{"formula": "GaInS2", "sg": "P63mc, no. 186", "xc": "optB88-vdW", "m_h* (harmonic average over directions) [m0]": 0.288}
{"formula": "FeCo", "sg": "Pm-3m, no. 221", "case": "(110) surface, 3.9 Å film", "xc": "revPBE", "computed bandgap energy [eV]": 0.00, "observed": "bulk FeCo (phase not stated): band gap 0 eV (metallic, no gap)"}
{"formula": "CoMnCTe", "sg": "Pmn21", "case": "(100) surface, 4.4 Å film", "xc": "PBEsol", "net magnetic moment μ [Bohr magnetons per atom]": 0.58}
{"formula": "tungsten(IV) sulfide (WS2)", "sg": "P63/mmc, no. 194", "case": "sheet, 1 layer", "xc": "HSE06", "ionisation energy [eV]": 6.05, "observed": "WS2 (R3m): ionisation energy 5.74 eV (film, 1 layer)"}
{"formula": "In3AlGa2Se6", "case": "sheet", "xc": "revTPSS", "remark": "doubtful: it includes the strain energy of another functional's geometry", "ΔE_mix vs. isostructural 2D InGaSe2 and 2D InAlSe2 [meV/atom]": -2.651}
{"formula": "tetragonal tungstia", "sg": "P4/nmm, no. 129", "xc": "PBEsol", "computed widest DOS gap near the Fermi level E_F [eV]": 0.550, "computed HOMO-LUMO gap [eV]": 0.550, "observed": "WO3 (phase not stated): band gap 2.8 eV (orthorhombic)"}
{"formula": "Sn4S7Te", "sg": "R3m, no. 160", "case": "In replacing Sn (next to 6 S), 1 in 8", "xc": "PBEsol", "remark": "doubtful", "total magnetic moment per cell [Bohr magnetons]": 0.002, "maximum local spin moment [Bohr magnetons]": 0.000}
{"formula": "body-centered cubic elemental tantalum", "case": "(110) surface, 7.0 Å film", "xc": "LDA", "remark": "doubtful: it includes the strain energy of another functional's geometry", "surface energy [J m⁻²]": 2.70, "observed": "Ta (bcc, Im-3m): mean surface energy 2.9 J/m² (value for 0 K)"}
{"formula": "wurtzite CdS", "sg": "P63mc", "case": "(11-20) surface, 10.3 Å film", "xc": "r2SCAN+rVV10", "surface energy [J m⁻²]": 0.55}
{"formula": "Zn3CdSe4", "sg": "I-42m", "xc": "HSE06", "remark": "doubtful: it includes the strain energy of another functional's geometry", "ΔE_mix vs. P4/nmm ZnSe and P4/nmm CdSe [meV/atom]": 23.78}
{"formula": "InAlPO5", "sg": "P1, no. 1", "xc": "r2SCAN+rVV10", "remark": "doubtful: it includes the strain energy of another functional's geometry", "ΔE_mix vs. P-1 In2PO5 and P-1 Al2PO5 [meV/atom]": -20.66}
{"formula": "ZrNb2CN2", "sg": "C2/m", "case": "Hf substituting for Zr, 1 in 5", "xc": "LDA", "remark": "doubtful: it includes the strain energy of another functional's geometry", "ΔE_sub [eV]": -0.11}
{"formula": "Hf3Se5Te", "sg": "R3, no. 146", "case": "sheet, 2 layers", "xc": "HSE06@PBE", "remark": "doubtful", "ionisation energy [eV]": 5.53}
{"formula": "K", "case": "(111) film, about 12 Å thick, with Na for the outermost K", "xc": "LDA", "remark": "doubtful", "average DOS within approximately ±0.2 eV of the Fermi level [states/eV per atom]": 0.782}
{"formula": "diamond cubic Si", "sg": "Fd-3m", "case": "neutral O interstitial, 32-atom cell", "xc": "PBEsol", "largest host-atom relaxation distance [Å]": 0.403}
{"formula": "Sn2Pb4SeSTe4", "sg": "Cm, no. 8", "xc": "r2SCAN", "V/N [Å³/atom]": 32.3}
{"formula": "GaAg2Li", "sg": "Fm-3m, no. 225", "case": "(110) surface, 4.5 Å film", "xc": "PBE", "remark": "doubtful", "average DOS within approximately ±0.2 eV of the Fermi level [states/eV per atom]": 0.380}
{"formula": "MoWTe4", "sg": "Pmn21, no. 31", "case": "sheet, 1 layer", "xc": "LDA", "remark": "doubtful: it includes the strain energy of another functional's geometry", "E_f [eV per atom]": -0.15}
{"formula": "Al2Ti", "case": "(001) film, about 12 Å thick, with Si for the outermost Al", "xc": "PBE", "WF [eV]": 3.98}
{"formula": "HgZnSeTe", "sg": "R3m", "xc": "HSE06", "computed widest DOS gap near the Fermi level E_F [eV]": 0.736, "computed HOMO-LUMO gap [eV]": 0.736}
{"formula": "CV2", "sg": "P-3m1, no. 164", "case": "(10-10) surface, 12.4 Å film", "xc": "PBE", "remark": "doubtful: it includes the strain energy of another functional's geometry", "surface energy [J m⁻²]": 3.23}
{"formula": "CdZnHg3SeTe4", "sg": "Cm, no. 8", "xc": "Stillinger-Weber (force field)", "v_t (polycrystal) [km s⁻¹]": 1.554, "Θ_D (elastic) [K]": 164.5}
{"formula": "Li3Mg2", "sg": "C2/m", "case": "(100) surface, 7.2 Å film", "xc": "PBE+D3(BJ)", "WF [eV]": 3.40}
{"formula": "C", "case": "Si substituting for C in a sheet, under +3.2% of biaxial strain in its plane, 1 in 32", "xc": "PBEsol", "ΔE_sub [eV]": 2.74}